r²SCAN run on orthorhombic Co₄Rh₅Pt (No. 38) finished: atomic volume = 13.0 Å³ per atom
PBE0 run on tetragonal lithium chloride (No. 136) finished: atomic volume = 21.4 Å³ per atom [experiment: LiCl (Fm-3m): volume 17.00 Å³/atom (diffraction)]
r²SCAN run on orthorhombic Ti₃Sn₈ (No. 47) finished: atomic volume = 24.9 Å³ per atom
r2SCAN+U run on Cr(BF4)F2 (P-42m) finished: atomic volume = 10.8 Å³ per atom
r2SCAN+rVV10 run on rhombohedral Li₃Al₃H₄ (No. 166), spin-paired calculation finished: atomic volume = 10.3 Å³ per atom
r2SCAN+rVV10 run on Al3SbO6 (C2/m) finished: atomic volume = 11.5 Å³ per atom
r²SCAN run on monoclinic ScIn₃O₃ (No. 8) finished: atomic volume = 18.1 Å³ per atom
r²SCAN run on trigonal Al₂Si (No. 164) finished: atomic volume = 15.1 Å³ per atom